{"compound": "La₂SnO", "space_group": "P3₁21", "method": "HSE06", "calculated least direct gap [eV]": 0.16, "calculated band gap with spin-orbit coupling [eV]": 0.00}
{"compound": "ZrTi₂N₃", "space_group": "Immm", "system": "(103) face", "method": "r2SCAN", "work function [eV]": 2.44}
{"compound": "Sr2C2O", "space_group": "Pnma", "method": "r2SCAN", "net magnetic moment [μB/atom]": 0.00}
{"compound": "CsSbN2", "space_group": "Pbca", "method": "HSE06", "calculated band gap [eV]": 2.47}
{"compound": "V₂W₁₀N₁₃", "space_group": "I4/mmm", "method": "r2SCAN", "volume [Å³/atom]": 11.0}
{"compound": "orthorhombic La₂TiO₅", "system": "(010) face", "method": "r2SCAN", "surface energy [J/m2]": 0.84}
{"compound": "Li3Hf9N11", "space_group": "P2/m", "method": "r2SCAN, from the elastic constants", "longitudinal sound speed of a polycrystal [km/s]": 6.15, "shear sound speed of a polycrystal [km/s]": 3.78, "Debye temperature from the elastic constants [K]": 555}
{"compound": "CaAu", "space_group": "Cmcm", "method": "r2SCAN", "mean energy of a set of vacancies [eV]": 1.14}
{"compound": "MoRuB₈", "space_group": "Pmma", "method": "r2SCAN", "shear modulus [GPa]": 217, "Young's modulus [GPa]": 521}
{"compound": "SrTa₂O₆", "space_group": "I4/mmm", "system": "element: Cu", "method": "the filling of voids (r2SCAN)", "Cu atoms taken up per formula unit": 2}
{"compound": "Ra₂InPaO₆", "space_group": "P3̄m1", "method": "r2SCAN", "volume [Å³/atom]": 17.1}
{"compound": "RaGeO₃", "space_group": "P6₃/mmc", "method": "r2SCAN", "calculated least direct gap [eV]": 4.16}
{"compound": "Ta₄RePt₂", "space_group": "P2₁/m", "system": "(001) face", "method": "r2SCAN", "work function [eV]": 4.72}
{"compound": "Mg₁₀Mn₃O₁₆", "space_group": "C2/m", "method": "r2SCANh", "calculated least direct gap [eV]": 3.80, "density [g/cm³]": 3.83, "energy above competing phases [meV/atom]": 17}
{"compound": "K2NiF4-type Rb2MgF4", "space_group": "I4/mmm", "method": "r2SCAN+rVV10", "density [g/cm³]": 4.06, "energy above competing phases [meV/atom]": -8, "cohesive energy [eV/atom]": 4.42}
{"compound": "SmTe₂I", "space_group": "Cmcm", "method": "r2SCAN+rVV10", "density [g/cm³]": 6.08, "energy above competing phases [meV/atom]": 190}
{"compound": "NaH₂S₃", "space_group": "P1", "method": "r2SCAN+rVV10", "formation energy [eV/atom]": -0.42}
{"compound": "K5Mo4AsO16", "space_group": "P-1", "method": "r2SCAN", "density [g/cm³]": 3.58, "energy above competing phases [meV/atom]": 17, "cohesive energy [eV/atom]": 5.03}
{"compound": "InGa7As8", "space_group": "F-43m", "method": "r2SCAN+rVV10", "shear modulus [GPa]": 44, "Young's modulus [GPa]": 110}
{"compound": "orthorhombic Ag₂SO₄", "method": "r2SCAN+rVV10", "formation energy [eV/atom]": -1.01, "measured": "formation enthalpy -716 kJ/mol (298.15 K, evaluated thermochemical table)"}
{"compound": "K₂BiS₂", "space_group": "P2₁/c", "method": "DD-r2SCANH with spin-orbit coupling", "excess of the least direct gap over the band gap by DD-r2SCANH [eV]": 0.00}
{"compound": "CsLa₂SbS₂", "space_group": "P3̄m1", "method": "HSE06", "calculated band gap [eV]": 0.99}
{"compound": "ordered Hf₀.₅Zr₀.₅Os₂Si", "space_group": "P4/mmm", "method": "r2SCAN", "formation energy [eV/atom]": -0.48}
{"compound": "ordered PbZr₀.₇₅Ti₀.₂₅O₃", "space_group": "I4mm", "system": "(101) face", "method": "r2SCAN", "surface energy [J/m2]": 1.01}
{"compound": "Cs₂Li₃WAs₃Se", "space_group": "Pc", "system": "(012) face", "method": "r2SCAN", "surface energy [J/m2]": 0.39}
{"compound": "Bi₃O₄F", "space_group": "I23", "method": "HSE06", "calculated least direct gap [eV]": 4.15}
{"compound": "BiSc₃S₆", "space_group": "Ia3̄", "method": "HSE06", "volume [Å³/atom]": 22.9}
{"compound": "Sr₂AlO₃I", "space_group": "P4/nmm", "method": "r2SCAN+rVV10", "net magnetic moment [μB/atom]": 0.00}
{"compound": "CaTa₈O₁₈F₆", "space_group": "Pmmm", "method": "HSE06", "calculated band gap [eV]": 3.75}
{"compound": "Cs₂Li₂Ba₂MgF₁₀", "space_group": "I4/mmm", "method": "r2SCAN+rVV10", "calculated band gap [eV]": 6.42}
{"compound": "GeS₂", "space_group": "P4₂/nmc", "method": "r2SCAN+rVV10", "volume [Å³/atom]": 22.2, "measured": "GeS2 (I-42d): volume 22.88 Å³/atom (diffraction)"}
{"compound": "Ni3ZnN", "space_group": "Pm-3m", "system": "(110) surface, no spin", "method": "r2SCAN", "surface energy [J/m2]": 1.98}